Computed values

1. antiperovskite Cr3NPt, antiferromagnetic order between adjacent (111) planes: PBE near-Fermi-level density of states (DOS, window half-width ≈ 0.4 eV) 1.104 states/eV per atom, largest on-site spin moment 1.201 μ_B, ΔE vs. ferromagnetic start -47.64 meV per Cr atom
2. SeTeW in P63mc, +2% uniaxial strain parallel to [11-20]: TASK hole effective mass (harmonic mean over directions) 0.778 m0
3. AuCuSn2 in Pnnm, +2% uniaxial strain parallel to [010]: r2SCAN cell volume per atom 21.0 Å3/atom
4. Co2CuNi in Cm: PBEsol ρ 9.328 g/cc, average nearest-neighbor distance 2.435 Å, cell length a 8.181 Å, unit-cell parameter b 2.452 Å, c-axis lattice parameter 4.322 Å, cell angle beta (conventional cell) 99.61 degrees
5. Al3LaPd2 in P6/mmm: r2SCAN K_0 113 GPa
6. hexagonal silver oxide in P-3m1, under biaxial strain of +3% in the (0001) plane: PET-MAD-S 1.6 (machine-learned potential) cell volume per atom 14.5 Å3/atom [experiment: unstrained Ag2O (Pn-3m): volume = 17.50 Å³/atom (diffraction)]
7. beta-InSe in P63/mmc: GW (G0W0@PBEsol) computed E_gap 0.92 eV [experiment: band gap = 1.34 eV (single crystal, 17 K, optical absorption edge)]
8. Al7N8Sc in P3m1: CHGNet 0.3.0 (machine-learned potential) cell volume per atom 11.1 Å3/atom
9. BaHfO6SrZr in Pmmm: B3LYP computed E_gap 5.35 eV
10. Fe2GeO5 in Cmc21: PBE+U total magnetic moment per atom 0.00 Bohr magnetons per atom
11. Cd4SnSiO8 in I-4, -1.5% uniaxial strain along [001]: HSE06@PBE computed minimum direct band gap 2.470 eV
12. HZO in I41/a, under biaxial strain of +3% in the (001) plane: r2SCAN computed E_gap 4.21 eV
13. In8S3Se3Te2 in P3m1: PBE+D3(BJ) (remark: doubtful: the gap is so narrow that the bands may be inverted) hole effective mass (harmonic mean over directions) 0.092 m0
14. Li8OTe3 in Pm-3m: MACE-MPA-0 (machine-learned potential) ΔE_f -1.10 eV atom⁻¹
15. HfTiO4 in Pc: PET-OMat-S (machine-learned potential) lowest zone-center optical phonon frequency (negative if imaginary) 120.8 1/cm
16. HfO8Ta3 in P-4m2, in the HfZr3O8 lattice: PBE (remark: doubtful) near-Fermi-level density of states (DOS, window half-width ≈ 0.4 eV) 0.770 states/eV per atom
17. Cs2MnTe2 in Ibam: PBEsol largest on-site spin moment 4.178 μ_B
18. PtS8SnZr2 in C2/m, under biaxial strain of +2.4% in the (100) plane: GFN1-xTB (tight binding) m_e* 0.57 m0
19. Li2BiNbO6 in P4/m: SevenNet-l3i5 (machine-learned potential) isotropic shear modulus μ (Hill approximation) 62.94 GPa, E_VRH 159.8 GPa, elastic stiffness constant C11 174.7 GPa, elastic stiffness constant C12 105.0 GPa, elastic stiffness constant C13 36.70 GPa, elastic stiffness constant C33 344.5 GPa
20. lithium iron(III) pyrophosphate in P21, antiferromagnetic order between adjacent (001) planes: HSE06 computed minimum direct band gap 3.777 eV, largest on-site spin moment 4.300 μ_B [experiment: LiFeP2O7 (P21): optical gap = 2.58 eV (single crystal, absorption edge in optical transmission), ordered moment = 4.6 μB (for Fe, at 1.5 K)]
21. Sc4In3N7 in C2/m: PBE (remark: without LO-TO splitting) ω_max(Γ) 557 1/cm
22. N8PbSi5 in R-3m, +1.5% (0001) biaxial strain, out-of-plane dimension fixed: PBE average nearest-neighbor distance 1.892 Å, shortest center-to-vertex distance in the N coordination polyhedron 1.812 Å, longest N–X distance (X = first-shell neighbor) 2.166 Å
23. Cr2PdRu in P4/mmm: PBEsol ΔE_f 0.27 eV atom⁻¹
24. C2SiTi in P63mc, +3.38% [1-100]/[0001] shear strain: GLLB-SC computed E_gap 1.99 eV